Computed values

We ran WC on a neutral Ti-on-vanadium antisite defect in a sheet of TiV$_2$Se$_6$ (supercell of 27 atoms) and found that its near-Fermi-level density of states (DOS, window half-width ≈ 0.4 eV) is 0.420 states/eV per atom, its spin polarization around the Fermi energy is 48.71 % and its max. atomic spin moment m$_s$ is 1.388 μB. When a neutral vacancy on the Co sublattice in tetragonal Fe$_2$CoGe (P4/mmm, #123) (32-site supercell, all Δμ = 0 relative to the elemental phases) is calculated with DFT (PBEsol), the formation energy is 1.16 eV. We ran HSE06 hybrid DFT on the (100) surface plane of tetragonal RbLiWO$_4$ (I-4, #82) (film 5.8 angstroms in thickness) and found that its mean nearest-neighbour distance is 1.905 Å, its film thickness (nucleus to nucleus) is 4.104 Å and its shortest nearest-neighbor distance is 1.743 Å. When a neutral In vacancy in Hf5In3 (P63/mcm) (32-atom cell, In-rich) is calculated with HSE06 hybrid DFT (remark: doubtful: it includes the strain energy of another functional's geometry), the formation energy is 3.15 eV. We ran SevenNet-0 (machine-learned potential) on Cu3Au-type MnPt$_3$ and found that its V/N is 15.2 A^3/atom. As measured, it has a volume of 14.83 Å³/atom (diffraction). We ran HSE06 hybrid DFT on the (001) surface plane of tetragonal Rb$_4$OBr$_2$ (I4/mmm, #139) (film 8.5 angstroms in thickness) and found that its specific surface energy is 0.08 J/m^2. When tetragonal SrCu$_3$O$_4$ (P4/mmm, #123) is calculated with DFT (PBEsol), the near-Fermi-level density of states (DOS, window half-width ≈ 0.4 eV) is 0.318 states/eV per atom, the spin polarization around the Fermi energy is 17.53 % and the max. atomic spin moment m$_s$ is 0.405 μB. We ran DFT (PBEsol) on orthorhombic CsPS$_3$ (Immm, #71) and found that its bulk modulus K is 9 GPa. We ran HSE06 hybrid DFT on monoclinic Cu$_3$SbTe$_2$Se$_2$ (C2, #5) (remark: doubtful: it includes the strain energy of another functional's geometry) and found that its energy of mixing ΔE$_{mix}$ (reference states: Cu$_3$SbSe$_4$ and Cu$_3$SbTe$_4$, both in space group I-42m) is 9.506 meV per atom. We ran HSE06 hybrid DFT on Cs2AgPbBr5Cl (I4mm) and found that its V/N is 35.4 A^3/atom. When HfTaW2C4 (P-1) is calculated with r2SCAN meta-GGA, the lattice parameter a is 3.138 Å, the b is 5.431 Å, the lattice parameter c is 5.491 Å, the mass per unit volume is 14.56 g/cc, the mean nearest-neighbour distance is 2.182 Å and the average nearest-neighbor distance around Hf (CN = 6) is 2.262 Å. We ran r2SCAN meta-GGA on the (110) surface plane of tetragonal Co$_3$CuAl$_4$ (P4/mmm, #123) (film 8.0 angstroms in thickness) and found that its electron work function is 4.87 eV. When the (100) surface of SrCuMnGe2 (I-4m2) (4.2 Å film) is calculated with r2SCAN meta-GGA, the near-Fermi-level density of states (DOS, window half-width ≈ 0.2 eV) is 0.295 states/eV per atom, the spin polarization around the Fermi energy is 90.59 % and the max. atomic spin moment m$_s$ is 3.928 μB. When a neutral Cu-on-Ga antisite defect (3-fold site) in monoclinic Zr$_2$Cu$_2$Ga$_3$ (P2$_1$/m, #11) (supercell of 28 atoms) is calculated with r²SCAN+D3(BJ)-ATM, the near-Fermi-level density of states (DOS, window half-width ≈ 0.4 eV) is 0.471 states/eV per atom. When the (100) surface plane of tetragonal AgCu$_2$PSe$_4$ (I-42m, #121) (film 14.3 angstroms in thickness) is calculated with N12-SX, the VBM depth below vacuum is 5.78 eV. We ran DFT (PBEsol) on the (001) surface plane of orthorhombic CsI$_2$Br (Pnma, #62) (film 4.8 angstroms in thickness) and found that its E$_{vac}$ − E$_{CBM}$ is 3.81 eV.